DFT results

| formula | space group | case | functional | remark | result | lab value |
|---|---|---|---|---|---|---|
| MgS | P63mc | -1% biaxial strain in the (0001) plane | GGA-PBEsol | - | lattice parameter a 3.963 Å; unit cell dimension c 26.25 Å; mass density 2.098 g/cm^3; average nearest-neighbour interatomic distance 2.436 Å; shortest Mg–neighbor distance in the first coordination shell 2.433 Å; first-shell Mg bond distance (max.) 2.447 Å | unstrained MgS (cubic, Fm-3m): density = 2.68 g/cm³ (theoretical density) |
| double perovskite Cs2AgInF6 | - | - | PBE+D3(BJ) | doubtful | direction-averaged hole mass m_h (harmonic mean) 2.092 m_0 | - |
| K4CuCrS4 | I222 | -1% biaxial strain in the (001) plane | PET-OMat-S (machine-learned potential) | - | strain energy 0.815 meV per atom; half-trace of the in-plane stress tensor (compression negative) -0.492 GPa | - |
| BiO2 | P42/mnm | Imma input geometry | WC | doubtful: it includes the strain energy of another functional's geometry | formation energy per atom -1.00 eV per atom | - |
| Pb3HfNb2O9 | Cmmm | -1% isotropic strain within the (001) plane | GGA-PBEsol | - | density of states N(E) averaged over approximately E_F ± 0.4 eV 0.312 states/eV per atom; strain energy 3.518 meV per atom; half-trace of the in-plane stress tensor (compression negative) -4.103 GPa | - |
| LaFe3In6 | Pmmn | - | GGA-PBE | - | maximum site-projected spin moment 2.270 μB | - |
| Nb2S5 | C2 | - | MACE-MPA-0 (machine-learned potential) | - | volume 27.0 A^3/atom | - |
| LiLaSb2O7 | I-4m2 | -3% isotropic strain within the (001) plane | DFT-LDA | - | volume 13.0 A^3/atom | - |
| GeSb2SeTe3 | R3m | -1.5% uniaxial strain along [11-20] | rev-vdW-DF2 | - | strain energy 1.189 meV per atom; axial stress under uniaxial loading (tensile positive) -0.850 GPa | - |
| MoSSe | Cm | -3.6% biaxial strain in the (100) plane | PBE+D3(BJ) | - | strain energy 40.96 meV per atom; half-trace of the in-plane stress tensor (compression negative) -10.26 GPa | - |
| alpha-SnS | - | - | rVV10 | - | lattice parameter a 11.53 Å; lattice constant b 4.066 Å; unit cell dimension c 4.431 Å; mass density 4.823 g/cm^3; average nearest-neighbour interatomic distance 2.681 Å | a = 11.201, b = 3.988, c = 4.332 Å (powder XRD, on the paper's own axes), density = 5.2 g/cm³ (herzenbergite, from X-ray cell) |
| YSc2InN4 | Cm | +0.5% uniaxial strain along [100] | GGA-PBEsol | - | first-shell Sc bond distance (max.) 2.376 Å; average transverse strain -0.102 % | - |
| RhPt2 | P-3m1 | - | r²SCAN | - | density of states N(E) averaged over approximately E_F ± 0.2 eV 1.836 states/eV per atom; Fermi velocity averaged over the Fermi surface 3.633 10⁵ m/s | - |
| NaSrTa2O6 | Cmmm | - | GGA-PBE | - | density of states N(E) averaged over approximately E_F ± 0.2 eV 0.174 states/eV per atom | - |
| ordered Sc0.8Ga0.2N | C2/m | - | WC | - | direction-averaged hole mass m_h (harmonic mean) 0.430 m_0 | - |
| Sc2CS | P3m1 | - | PET-OMAD-S (machine-learned potential) | - | volume 19.5 A^3/atom | - |